Computed values

β-GaSe, -1.2% (0001) biaxial strain by PBE+D3(BJ) -> calculated VBM–CBM gap 1.11 eV [experiment: unstrained GaSe (P63/mmc): band gap = 2.0 eV]